* GaGeSe$_{3}$ (space group P$\bar{3}$1m): HSE theoretical energy gap 1.3 eV
* WC-type ZrSe: GGA-PBEsol theoretical energy gap 0.0 eV
* PbSi$_{15}$F$_{64}$ (space group P$\bar{4}$3m): HSE theoretical energy gap 5.5 eV
* MgZn$_{3}$Te$_{4}$ (space group I$\bar{4}$2m): r2SCAN+rVV10 theoretical energy gap 2.0 eV [observed: MgZn3Te4 (alloy, F-43m): band gap 2.4 eV (UV-vis-NIR transmittance)]
* SrLa$_{8}$Sc$_{7}$O$_{24}$ (space group P$\bar{1}$): HSE theoretical energy gap 0.6 eV
* MnTa$_{4}$C$_{2}$S$_{4}$ (space group R$\bar{3}$m): HSE theoretical energy gap 0.0 eV
* MgHg$_{3}$Se$_{4}$ (space group P$\bar{4}$3m): r2SCANh theoretical energy gap 0.8 eV
* scheelite ZrGeO$_{4}$: HSE theoretical energy gap 5.8 eV
* CdIn$_{2}$GeN$_{4}$ (space group I$\bar{4}$2m): QSGW theoretical energy gap 1.8 eV
* Ba$_{2}$SiO$_{4}$ (space group Pnma): r²SCAN theoretical energy gap 3.5 eV
* Sr5V3O13 (space group P63/m): HSE theoretical energy gap 3.5 eV
* MgV$_{2}$O$_{6}$ (space group C2/m): HSE theoretical energy gap 4.3 eV
* SrCaGa$_{4}$O$_{8}$ (space group P2$_{1}$/c): HSE theoretical energy gap 4.9 eV
* La$_{24}$InTi$_{7}$O$_{48}$ (space group P1): HSE theoretical energy gap 1.3 eV
* IrF$_{3}$ (space group R$\bar{3}$c): HSE theoretical energy gap 3.3 eV
* Cu3Au5 (space group P4/mmm): HSE theoretical energy gap 0.0 eV
* KNaSe$_{2}$O$_{7}$ (space group P$\bar{1}$): r²SCAN theoretical energy gap 4.1 eV
* LuTa$_{3}$O$_{9}$ (space group P2$_{1}$/m): HSE theoretical energy gap 5.0 eV
* Ta$_{2}$Be$_{3}$ (space group P$\bar{3}$m1): r²SCAN theoretical energy gap 0.0 eV
* Ba$_{3}$PbTe$_{4}$ (space group Pmmm): HSE theoretical energy gap 2.2 eV
* CaZnSi$_{2}$As$_{4}$ (space group I$\bar{4}$): DD-r2SCANH with spin-orbit coupling theoretical energy gap 1.1 eV
* Zr$_{5}$Hg$_{3}$ (space group I4/mcm): r²SCAN theoretical energy gap 0.0 eV
* La$_{4}$P$_{2}$I$_{3}$ (space group P$\bar{3}$m1): r2SCAN+rVV10 theoretical energy gap 0.0 eV
* Cd$_{3}$ZnTe$_{4}$ (space group I$\bar{4}$2m): G0W0 with spin-orbit coupling theoretical energy gap 1.7 eV
* CaZrN$_{2}$ (space group I4$_{1}$/amd): HSE theoretical energy gap 0.9 eV
* Ba$_{2}$LaPaO$_{6}$ (space group Fm$\bar{3}$m): HSE theoretical energy gap 5.0 eV
* Ta$_{2}$ReOs (space group Fm$\bar{3}$m): r²SCAN theoretical energy gap 0.0 eV
* Mg$_{2}$NbN$_{3}$ (space group C2/c): MS2 theoretical energy gap 1.5 eV
* HgPt2S3 (space group R-3m): r2SCAN+rVV10 theoretical energy gap 0.0 eV
* Na4CdP2 (space group R-3m): HSE theoretical energy gap 1.4 eV
* K4SnSe4 (space group Pnma): DD-r2SCANH with spin-orbit coupling theoretical energy gap 3.6 eV
* Cd$_{4}$ZnTe$_{5}$ (space group R3m): DD-r2SCANH with spin-orbit coupling theoretical energy gap 1.6 eV [observed: Cd0.8Zn0.2Te (alloy, F-43m): optical gap 1.57 eV (300 K, transmission cut-on energy, optical transmission)]